Calculated properties

crystal; symmetry; case; functional; V/N [Å3/atom]; experiment
HfTiSi4C6; Cm, no. 8; -; PET-MAD-S 1.6 (machine-learned potential); 11.5; -
HgSnF6; R-3; -; AM05; 14.5; -
LiAuSn; P63/mmc; -; OFR2; 19.0; volume = 19.01 Å³/atom (diffraction)
La4Zn2O; I4/mmm; -; DFT-r2SCAN; 27.0; -
In6PAs5; P-4m2, no. 115; -; PET-MAD-S 1.6 (machine-learned potential); 27.9; -
Sc3Bi2; R-3m, no. 166; -; PET-OMAD-S (machine-learned potential); 25.9; -
La4C4S3O; Cm, no. 8; -; MACE-MPA-0+D3(BJ) (machine-learned potential); 21.0; -
Zr3Ti6CN2; C2/m, no. 12; -; PET-OMat-S (machine-learned potential); 15.4; -
Al4As3Sb; Pmm2, no. 25; ε_biax = +0.5% in the (001) plane; MS1; 24.9; -
orthorhombic germanium monotelluride; -; -; DFT-PBEsol; 26.4; GeTe (Fm-3m): volume = 27.16 Å³/atom (diffraction)
Pb2SnS2Te; P-3m1, no. 164; P = 6 GPa; r2SCAN-L; 25.9; -
TaWZr2C4; P2/m, no. 10; -; PET-OMat-S (machine-learned potential); 11.8; -
PbSi3Ge4; R3m, no. 160; ε_biax = -2.25% in the (0001) plane; rev-vdW-DF2; 23.9; -
Sc3In3Ga2N8; P2/m, no. 10; -; PET-OMat-S+D3(BJ) (machine-learned potential); 11.4; -
MgZn3Se2Te2; P3m1, no. 156; ε_biax = -1.2% in the (0001) plane; DFT (LDA); 24.9; -
CaIr2SiGe; I4mm, no. 107; -; optPBE-vdW; 17.8; -
cubic aluminium phosphide; -; ε_biax = -2.4% in the (111) plane; DFT (LDA); 19.4; -
Na2AgInSe2; P-6m2, no. 187; -; WC; 22.8; -
NbPdSi; P6_3/mmc, no. 194; -; DFT-r2SCAN; 15.2; -
Ru2Ge; P-62m, no. 189; -; DFT-r2SCAN; 14.3; -
tetragonal palladium(II) oxide; -; -; r2SCAN0; 12.3; volume = 12.23 Å³/atom (diffraction)
ScAlN2; R3m, no. 160; ε_biax = +3% in the (0001) plane; DFT-r2SCAN; 13.0; -
GeS2; I-42d; -1.2% uniaxial strain along [110]; DFT-PBEsol; 23.3; unstrained GeS2 (I-42d): volume = 22.88 Å³/atom (diffraction)
Be2Nb; P6/mmm, no. 191; -; LAK; 12.0; -
Hf2SnS3Se3; P3m1, no. 156; ε_biax = -3% in the (0001) plane; DFT (LDA); 21.2; -
TaAgZn2; P4mm; -; vdW-DF2; 17.8; -
SrZn2O3; Immm, no. 71; ε_biax = -1.5% in the (001) plane; DFT-PBEsol; 12.0; -
MoRu; Pmma, no. 51; -; N12; 14.4; -
Mg2SnSiP4; I-4, no. 82; -; MACE-MPA-0 (machine-learned potential); 23.2; -
Na2Ni3Se4; Fmmm, no. 69; -; MACE-MPA-0 (machine-learned potential); 20.3; -
Zr2SeS; Imma; -; vdW-DF3-opt1; 18.7; -
RuPt2; P-3m1, no. 164; -; SevenNet-0 (machine-learned potential); 15.1; -